formula & symmetry & method & volume [A^3/atom] & lab value \\
\hline
Ti$_2$N$_2$O & Cmc2$_1$, no. 36 & PBEsol & 16.2 & - \\
Au$_2$CuSn$_4$ & C2/m, no. 12 & r2SCAN & 22.7 & - \\
NiPtCu$_{12}$ & P$\bar{1}$, no. 2 & PBEsol & 11.6 & - \\
Ir4NiPd4 & Imm2 & HSEsol & 13.6 & - \\
Ti$_2$RuAu & P4/mmm, no. 123 & PBEsol & 15.4 & - \\
CrPd$_2$Au & P4/mmm, no. 123 & PET-OMat-S (machine-learned potential) & 15.6 & - \\
YHBrI & R3m, no. 160 & rev-vdW-DF2 & 24.1 & - \\
Cr8Ru & I4/mmm & MACE-MPA-0 (machine-learned potential) & 12.0 & - \\
Ti2Ta2Co3RuAl8 & Fmm2 & PET-OMat-S (machine-learned potential) & 15.0 & - \\
InGaCuO$_4$ & Cm, no. 8 & r2SCAN & 11.6 & - \\
YbIn & Pm-3m & r2SCAN & 26.7 & volume = 27.60 Å³/atom (diffraction) \\
Cu$_4$C$_4$N$_4$SeS$_3$ & Cm, no. 8 & HSE06 & 18.6 & - \\
MgNb2C & Cm & HSE03 & 15.8 & - \\
Y3AlN & Pm-3m & PBEsol & 21.0 & - \\
GaAl$_3$As$_2$Sb$_2$ & Cm, no. 8 & PBEsol & 25.8 & - \\
CaAuZn3 & I4mm & r2SCAN & 19.2 & - \\